DFT results

Formula & Space group & Case & Functional & Remark & Result & lab value \\
\hline
Sr3BiO5 & Cc & - & r2SCAN & - & computed smallest direct gap 1.95 eV & - \\
Ga2Mo3N6 & Cmcm & - & r2SCAN & - & computed smallest direct gap 0.69 eV & - \\
fluorite zirconia & - & - & HSE06 & - & computed smallest direct gap 5.38 eV; bandgap calculated with spin–orbit coupling (SOC) 4.98 eV & band gap = 5.8 eV (cubic fluorite, indirect); ZrO2 (monoclinic, P21/c): smallest direct gap = 5.3 eV (electron energy loss spectroscopy) \\
AlPSe2S2 & P222 & - & HSE06 & - & computed smallest direct gap 2.83 eV & - \\
Mg2(CH2O2N)(BO3) & Ama2 & - & HSE06 & - & computed smallest direct gap 6.12 eV & - \\
PrEuTiO4 & P21/c & - & r2SCAN+U & 4f levels left out & computed smallest direct gap 0.25 eV & - \\
BeCrN2 & R3m & - & PBEsol & - & computed smallest direct gap 1.05 eV & - \\
KCO3 & P21212 & - & HSE06 & - & computed smallest direct gap 6.85 eV & - \\
Ba3O2(O2) & Cmcm & - & r2SCAN & - & computed smallest direct gap 2.23 eV & - \\
Zn2HfGeW2O12 & Pnc2 & - & r2SCANh & - & computed smallest direct gap 4.42 eV; crystal density 8.04 g/cm³ & - \\
hexagonal barium zirconium selenide & - & - & r2SCANh & - & computed smallest direct gap 0.24 eV; crystal density 5.33 g/cm³; energy relative to competing phases 71 meV per atom & - \\
CdTlAs & Pnma & - & r2SCAN & - & computed smallest direct gap 0.41 eV & - \\
AcScHfO5 & Pbam & - & r2SCAN & - & computed smallest direct gap 4.71 eV & - \\
BaCa2MnPHF4 & R-3m & - & HSE06 & - & computed smallest direct gap 1.55 eV & - \\
BC8N & Cc & - & HSE06 & - & computed smallest direct gap 0.53 eV & - \\
FeInTe2 & Fdd2 & - & HSE06 & - & computed smallest direct gap 0.94 eV; bandgap calculated with spin–orbit coupling (SOC) 0.78 eV & - \\
Ga2V4S7 & R3m & - & HSE06 & - & computed smallest direct gap 1.53 eV & - \\
Sn2VO3(BO3) & P2_1 & - & r2SCAN+rVV10 & - & computed smallest direct gap 1.80 eV & - \\
Au2ZrOSe4 & Pm & - & r2SCAN+rVV10 & - & computed smallest direct gap 1.27 eV & - \\
trigonal cesium antimony bromide & - & - & r2SCANh & - & computed smallest direct gap 2.59 eV; crystal density 4.19 g/cm³ & band gap = 2.36 eV (trigonal) \\
Bi4Co4Ga4O21 & P-3 & spin-unpolarized & r2SCAN+U+rVV10 & - & computed smallest direct gap 0.38 eV & - \\
BaBe(CO3)2 & C2 & - & HSE06 & - & computed smallest direct gap 7.25 eV; crystal density 3.47 g/cm³; energy relative to competing phases 29 meV per atom & - \\
Be2O(CN2) & P-4m2 & - & HSE06 & - & computed smallest direct gap 5.25 eV & - \\
Ti2O3(SO4) & I4/mcm & - & r2SCAN+rVV10 & - & computed smallest direct gap 1.88 eV & - \\